First-principles data

As measured, CdSe (P63mc) has a volume of 28.05 Å³/atom (diffraction).
Q: What does r2SCAN+rVV10 give for cadmoselite (CdSe)?
A: The volume per atom is 28.4 A^3/atom.

Q: What does r2SCAN give for CaRe4BeB3 (space group P2)?
A: The volume per atom is 13.1 A^3/atom.

Q: What does r2SCAN give for VB2O4 (space group C2/c)?
A: The volume per atom is 7.9 A^3/atom.

Q: What does r2SCAN give for NdMoN3 (space group Pna21)?
A: The volume per atom is 12.8 A^3/atom.